In6P2As3Sb (space group Cm, #8) by PET-OMAD-S (machine-learned potential) → mean atomic volume 28.2 Å³/atom
Ba2SrHf3O9 (space group P4/mmm, #123) by r²SCAN → calculated band gap E_g 4.21 eV
niobium disulfide, 2D slab by revPBE → WF 5.32 eV
lithium nickel vanadate (space group Imma, #74) by PBE+U → formation energy -2.12 eV atom⁻¹
Sc3Ni13B2 (space group P6/mmm, #191) by GGA-PBE → lattice parameter a 4.808 Å, lattice constant c 10.85 Å
WMoN2 (space group P-3m1), +2% biaxial strain in the (10-10) plane, other dimensions held by MACE-MPA-0 (machine-learned potential) → elastic strain energy 24.55 meV/atom, mean in-plane stress σ_∥ (positive = tensile) 18.51 GPa
Sn3SiO8 (space group R-3), +3% uniaxial strain along [11-20] by r²SCAN → lattice constant c 8.767 Å, density ρ 6.941 g/cm^3, avg. NN distance r_NN 1.910 Å, shortest Sn–X distance (X in the first shell) 2.002 Å, maximum distance from Sn to its first-shell neighbors 2.194 Å, average Poisson strain -0.778 %
rhenium nitride tetrachloride (space group I4, #79), +2.4% uniaxial strain along [001] by HSE06@PBE → calculated minimum vertical band gap 2.306 eV
GdScS3 (space group Pnma, #62) by PBE+U → largest local spin magnetic moment μ_spin 6.860 Bohr magnetons
LuPd3 (space group Pm-3m, #221) by revPBE → lowest optical phonon frequency at Γ (imaginary shown as negative) 95.98 cm⁻¹
SnCuO2 (space group P4/nmm, #129) by rev-vdW-DF2 → formation energy -0.99 eV atom⁻¹
RhPt (space group R-3m, #166), -1.6% biaxial strain in the (0001) plane by PET-MAD-S 1.6 (machine-learned potential) (remark: without LO-TO splitting) → highest optical phonon frequency at Γ 229 cm⁻¹
D022 VNi3, +0.5% uniaxial strain along [001] by GGA-PBEsol → lattice parameter a 3.474 Å, lattice constant c 7.146 Å, density ρ 8.744 g/cm^3, avg. NN distance r_NN 2.456 Å, shortest Ni–X distance (X in the first shell) 2.456 Å, maximum distance from Ni to its first-shell neighbors 2.492 Å [experiment: unstrained VNi3 (TiAl3 type (DO22), I4/mmm): a = 3.55 Å]
Hg2SSe (space group Cm, #8), +1.6% biaxial strain in the (010) plane by GGA-PBEsol → maximum distance from S to its first-shell neighbors 2.597 Å, (010) out-of-plane strain -1.788 %
Mg2SnPI3 (space group P4/mmm, #123) by SevenNet-l3i5 (machine-learned potential) (remark: without LO-TO splitting) → highest optical phonon frequency at Γ 217 cm⁻¹
boron nitride (space group Fm-3m, #225) by r²SCAN+rVV10 → calculated minimum vertical band gap 6.459 eV [experiment: BN (hexagonal (layered), P63/mmc): smallest direct gap = 6.42 eV (film, 300 K, photocurrent excitation spectroscopy)]
SnSi5Ge6 (space group P-4m2, #115) by GFN1-xTB (tight binding) (remark: doubtful: the gap is so narrow that the bands may be inverted) → reciprocal of the direction-averaged inverse hole effective mass 0.160 m0
rutile germanium dioxide, on the lattice of VO2 by r²SCAN → incompressibility 183 GPa [experiment: unstrained GeO2 (rutile type, P42/mnm): bulk modulus = 250 GPa]
Pd7Ge2Si2 (space group P3m1) by r²SCAN → average DOS within approximately ±0.4 eV of the Fermi level 0.296 states/eV per atom
wurtzite zinc sulfide by GGA-PBE → incompressibility 70 GPa [experiment: bulk modulus = 80 GPa (energy-dispersive x-ray diffraction in a diamond anvil cell)]
CoNiSi4 (space group R-3m, #166), at 2.5 GPa by rev-vdW-DF2 → mean atomic volume 12.7 Å³/atom
HfZrSb2ICl, 2D slab by GGA-PBEsol → calculated band gap E_g 0.00 eV
MgZnO2 (space group P4/mmm), +3% uniaxial strain along [110] by HSE06@PBE → calculated band gap E_g 3.31 eV [experiment: Mg0.5Zn0.5O (alloy): band gap = 4.5 eV (film, metastable solid solution)]
NaCl-type barium selenide by GGA-PBE → mean atomic volume 36.8 Å³/atom [experiment: volume = 35.94 Å³/atom (diffraction)]